First-principles data

We ran SevenNet-0 (machine-learned potential) on Co$_{5}$Ir in C2/m, monoclinic (remark: without LO-TO splitting) and found that its top zone-centre optical mode is 252 cm^-1.
We ran Stillinger-Weber (force field) on Zn7S4Se3 in R3m (remark: without LO-TO splitting) and found that its top zone-centre optical mode is 462 cm^-1.
When Hf$_{3}$Si$_{3}$N$_{8}$ in Imm2, orthorhombic is calculated with PET-OMAD-S+D3(BJ) (machine-learned potential) (remark: without LO-TO splitting), the top zone-centre optical mode is 993 cm^-1.
We ran PET-OMat-S (machine-learned potential) on Ti2TaC2N in I4mm (remark: without LO-TO splitting) and found that its top zone-centre optical mode is 657 cm^-1.
We ran DFT-r2SCAN on SnCdSeTe in P3m1, trigonal (remark: without LO-TO splitting) and found that its top zone-centre optical mode is 149 cm^-1.
We ran PET-OMAD-S (machine-learned potential) on W$_{5}$TaCN$_{5}$ in P3m1, trigonal (remark: without LO-TO splitting) and found that its top zone-centre optical mode is 735 cm^-1.
When fluorite-type CoSi$_{2}$ is calculated with DFT (LDA) (remark: without LO-TO splitting), the top zone-centre optical mode is 348 cm^-1.
When Sn$_{3}$MoS$_{8}$ in R$\bar{3}$m, rhombohedral is calculated with PET-MAD-S 1.6 (machine-learned potential) (remark: without LO-TO splitting), the top zone-centre optical mode is 337 cm^-1.
We ran DFT-PBEsol on β-AlNi (+1.2% uniaxial strain along [001]) (remark: without LO-TO splitting) and found that its top zone-centre optical mode is 303 cm^-1.
When WNbS$_{4}$ in P$\bar{6}$m2, hexagonal (+1.5% biaxial strain in the (0001) plane) is calculated with PBE+D3(BJ) (remark: without LO-TO splitting), the top zone-centre optical mode is 410 cm^-1.
When ordered SrHf$_{0.5}$Zr$_{0.5}$O$_{3}$ in Amm2, orthorhombic is calculated with DFT-PBEsol (remark: without LO-TO splitting), the top zone-centre optical mode is 788 cm^-1.
When ordered Sc$_{0.5}$Ga$_{0.5}$N in P4/mmm, tetragonal is calculated with SevenNet-l3i5 (machine-learned potential) (remark: without LO-TO splitting), the top zone-centre optical mode is 513 cm^-1.
When FeSi-type OsSi in P2$_{1}$3, cubic is calculated with DFT-PBE (remark: without LO-TO splitting), the top zone-centre optical mode is 476 cm^-1.
We ran DFT-PBEsol on RuZrN$_{2}$ in R$\bar{3}$m, rhombohedral (+1.5% uniaxial strain along [11-20]) (remark: without LO-TO splitting) and found that its top zone-centre optical mode is 604 cm^-1.
When a sheet of In2TeSe (+1.5% biaxial strain in its plane) is calculated with DFT-r2SCAN (remark: without LO-TO splitting), the top zone-centre optical mode is 207 cm^-1.
When anatase-type ZrO$_{2}$ (+1.5% uniaxial strain along [001]) is calculated with DFT-PBEsol (remark: without LO-TO splitting), the top zone-centre optical mode is 623 cm^-1. As measured, unstrained ZrO2 (monoclinic, P21/c) has a highest zone-centre phonon of 753 cm⁻¹ (powder, Raman spectroscopy).
We ran DFT-PBEsol on ordered Si$_{0.5}$Ge$_{2.5}$N$_{4}$ in I$\bar{4}$, tetragonal (remark: without LO-TO splitting) and found that its top zone-centre optical mode is 865 cm^-1.
We ran PET-OMat-S (machine-learned potential) on Hf$_{2}$Si$_{4}$CGe$_{5}$ in P3m1, trigonal (remark: without LO-TO splitting) and found that its top zone-centre optical mode is 570 cm^-1.
When AlInCuCr in P4mm, tetragonal is calculated with PET-OMat-S (machine-learned potential) (remark: not the ground state; without LO-TO splitting), the top zone-centre optical mode is 288 cm^-1.
When Zn$_{2}$Na$_{4}$CS$_{2}$ in P4/mmm, tetragonal is calculated with PET-OMat-S (machine-learned potential) (remark: without LO-TO splitting), the top zone-centre optical mode is 334 cm^-1.
When Mn$_{2}$ThSi$_{2}$ in I4/mmm, tetragonal is calculated with PET-OMat-S (machine-learned potential) (remark: not the ground state; without LO-TO splitting), the top zone-centre optical mode is 374 cm^-1.
We ran DFT-PBEsol on Zr$_{2}$Sc$_{2}$O$_{7}$ in Fd$\bar{3}$m, cubic (remark: without LO-TO splitting) and found that its top zone-centre optical mode is 787 cm^-1.
When In$_{2}$Ga$_{2}$AsBi$_{3}$ in R3m, rhombohedral is calculated with MACE-MPA-0+D3(BJ) (machine-learned potential) (remark: without LO-TO splitting), the top zone-centre optical mode is 196 cm^-1.
We ran PET-OMAD-S (machine-learned potential) on ordered Hf$_{0.5}$Zr$_{0.25}$Ti$_{0.25}$Si in Pm, monoclinic (remark: without LO-TO splitting) and found that its top zone-centre optical mode is 411 cm^-1.
We ran DFT (LDA) on hexagonal diamond (C) (remark: without LO-TO splitting) and found that its top zone-centre optical mode is 1329 cm^-1. Measurements on C (diamond, Fd-3m) find a highest zone-centre phonon of 1332 cm⁻¹ (single crystal, T2g, Raman).
When ordered AlTe$_{0.25}$Se$_{0.375}$S$_{0.375}$ in P3m1, trigonal is calculated with MACE-MPA-0+D3(BJ) (machine-learned potential) (remark: without LO-TO splitting), the top zone-centre optical mode is 411 cm^-1.
When TiWO$_{4}$ in Cmmm, orthorhombic is calculated with PET-OMat-S (machine-learned potential) (remark: doubtful: it relaxed to a cell whose proportions differ from the given one's by over 8%; without LO-TO splitting), the top zone-centre optical mode is 738 cm^-1.
We ran DFT-PBE on SbAlNP in R3m, rhombohedral (remark: without LO-TO splitting) and found that its top zone-centre optical mode is 582 cm^-1.
We ran DFT-PBEsol on CuAu-ordered Al$_{0.5}$Ga$_{0.5}$N in P$\bar{4}$m2, tetragonal (+2% biaxial strain in the (001) plane, other dimensions held) (remark: without LO-TO splitting) and found that its top zone-centre optical mode is 649 cm^-1.
When ZrHfN in Cmmm, orthorhombic is calculated with PET-OMat-S (machine-learned potential) (remark: without LO-TO splitting), the top zone-centre optical mode is 502 cm^-1.
When VMn in Pm$\bar{3}$m, cubic is calculated with DFT-PBE (remark: without LO-TO splitting), the top zone-centre optical mode is 250 cm^-1.
We ran DFT-PBE on ceria (CeO2) in Fm-3m (+4.5% uniaxial strain along [111], other dimensions held) (remark: without LO-TO splitting) and found that its top zone-centre optical mode is 392 cm^-1. As measured, unstrained CeO2 (cubic fluorite, Fm-3m) has a highest zone-centre phonon of 462 cm⁻¹ (powder, Raman spectroscopy).